Calculations on a thin film exposing the (001) face of Cr2CoTe4 (~12 Å thick, indexed on the ordered crystal's axes) with r²SCAN yield a density of states within about 0.2 eV of the Fermi level of 0.464 states/eV per atom, a spin polarisation near the Fermi level of 47.92 % and a largest spin moment on one atom of 3.619 μB. Calculations on a Sn_{Sb} center in Cu3SbSe4 (P-43m) (1-in-4 replacement) with HSE yield a density of states within about 0.4 eV of the Fermi level of 0.260 states/eV per atom. With optB88-vdW, we obtain for a Si3CSn2(010) slab (Cm) (7.7 Å slab) a density of states within about 0.2 eV of the Fermi level of 0.462 states/eV per atom. Calculations on CoCuSnBi (P3m1) with r²SCAN yield a density of states within about 0.2 eV of the Fermi level of 0.586 states/eV per atom and a mean Fermi velocity of 5.148 10⁵ m/s. In experiments on TiSn2O4 (P42/mbc), the optical gap is 1.5 eV (roughly, the onset of the photovoltage, at an unstated temperature, by surface photovoltage spectroscopy, on a powder). With PBE0-1/3, we obtain for a Mn_{Sn} center in TiSn2O4 (P42/mbc) (1-in-8 replacement) a theoretical widest gap near the Fermi level of 3.273 eV, a theoretical gap between filled and empty levels of 3.273 eV, a net spin moment of the cell of 5 μB and a largest spin moment on one atom of 4.232 μB. With MACE-MPA-0 (machine-learned potential), we obtain for CaSrBa2Te4 (P2/m) a volume of 40 Å³/atom. Calculations on an ultrathin sheet of Bi2Sb2S3Te3 (P2/m) (N = 3 layers) with r²SCAN+D3(BJ) yield an ionization potential of 5.1 eV. With r²SCAN, we obtain for a Ni3Rh(100) slab (Pmmn) (8.2 Å slab) a magnetic moment of 0.9 μB/atom. Calculations on Ir3Ru (P4/mmm) with optB86b-vdW yield a density of states within about 0.4 eV of the Fermi level of 0.928 states/eV per atom. Calculations on Au5Pd4 (I4/mmm) with EAM (force field) yield an elastic constant C44 of 53.14 GPa, a Poisson's ratio (Hill average) of 0.405, a longitudinal speed of sound in a polycrystal of 3.694 km/s, a transverse speed of sound in a polycrystal of 1.474 km/s and an elastic Debye temperature of 197.4 K. With r²SCAN+D3(BJ), we obtain for a V_{Zn}[0] center in Al6Ga3Zn2 (R-3m) (44-atom simulation cell, with respect to the elemental phases) a formation energy of 0.5 eV. Calculations on CuAgHf2 (P4mm) with MACE-MPA-0 (machine-learned potential) yield a formation energy of -0.1 eV/atom. With EAM (force field), we obtain for NiPt4Co (P4/mmm) a lowest optical phonon at the zone centre (negative if imaginary) of 58.51 cm⁻¹. With rVV10, we obtain for ZnSnSSe (P3m1) a formation energy of -0.5 eV/atom. With DFT-LDA, we obtain for a Pb_{Ge} center in ordered Sn0.5Ge0.125Si0.375 (Amm2) (1-in-4 replacement) a theoretical gap between filled and empty levels of 0.000 eV. With HSE, we obtain for a neutral B vacancy in BaRh2B2 (I4/mmm) (25-atom cell, from the pure elements) (remark: doubtful: it includes the strain energy of another functional's geometry) a formation energy of 1.7 eV. Calculations on an AlInPt4Y2(10-10) slab (P-3m1) (3.8 Å slab) with r²SCAN+SOC (remark: doubtful) yield a density of states within about 0.2 eV of the Fermi level of 0.601 states/eV per atom. Calculations on a W5Ta3(110) slab (P4/mmm) (6.8 Å slab) with EAM (force field) yield a surface energy of 2.3 J/m2. With PET-OMat-S (machine-learned potential), we obtain for a Ga_{In} center in Al6InSb7 (R3m) (1-in-4 replacement) a substitution energy of -0.2 eV. Calculations on Cu2Pd8Fe (C2/m) with N12 yield a density of states within about 0.4 eV of the Fermi level of 1.042 states/eV per atom, a spin polarisation near the Fermi level of -23.46 % and a largest spin moment on one atom of 3.162 μB. Calculations on a Ga6Au3Sr2(10-10) slab (P-62m) (20.3 Å slab) with HISS (remark: doubtful: it includes the strain energy of another functional's geometry) yield a surface energy of 0.9 J/m2. With r²SCAN+D3(BJ), we obtain for an ultrathin sheet of AlInS2Se (Cmc21) (N = 2 layers) an ionization potential of 6.9 eV. With HSE, we obtain for a Ru_{Li}[0] center (8-fold site) in RuLi4H6 (R-3c) (44-atom host supercell) (remark: doubtful) a theoretical widest gap near the Fermi level of 1.276 eV. Calculations on a Zr_{Ti} center in TiCl2 (Fmm2) (1-in-12 replacement) with HSE06+D3(BJ) yield a theoretical widest gap near the Fermi level of 1.285 eV and a theoretical gap between filled and empty levels of 1.285 eV. With PET-MAD-S 1.6 (machine-learned potential), we obtain for a V_{Mg}[0] center (site 2 of 3) in Ga3Zr2Mg3 (Pmmm) (32-atom simulation cell, with respect to the elemental phases) a formation energy of 0.9 eV. Calculations on the (100) surface of Cs2SnHg2Te4 (C2/m) (8.1 Å film) with r²SCAN yield a theoretical band gap of 1.3 eV. With GGA-PBEsol, we obtain for AlZn4Pd3La2 (P-4m2) a density of states within about 0.4 eV of the Fermi level of 0.551 states/eV per atom. With DFT-LDA, we obtain for a Zn_{Cu} center in Cu2K3RbAs2 (Pm) (1-in-8 replacement) (remark: doubtful: it includes the strain energy of another functional's geometry) a substitution energy of 0.3 eV. Calculations on ordered SiS0.5Se1.5 (C2/m) with optB88-vdW yield a theoretical band gap of 2.0 eV. Calculations on the (11-20) surface of SnGe4S3Te2 (R3m) (4.0 Å film) with HSE yield a theoretical band gap of 1.6 eV. Calculations on a Zn5Pd4Hf(101) slab (P4/mmm) (12.1 Å slab) with HSE12 yield a density of states within about 0.2 eV of the Fermi level of 0.281 states/eV per atom. With r²SCAN, we obtain for Al2NiPt (Fm-3m) a lattice constant a of 5.949 Å, a density of 9.708 g/cm³, a mean distance to the nearest neighbour of 2.576 Å and a shortest distance between two atoms of 2.576 Å.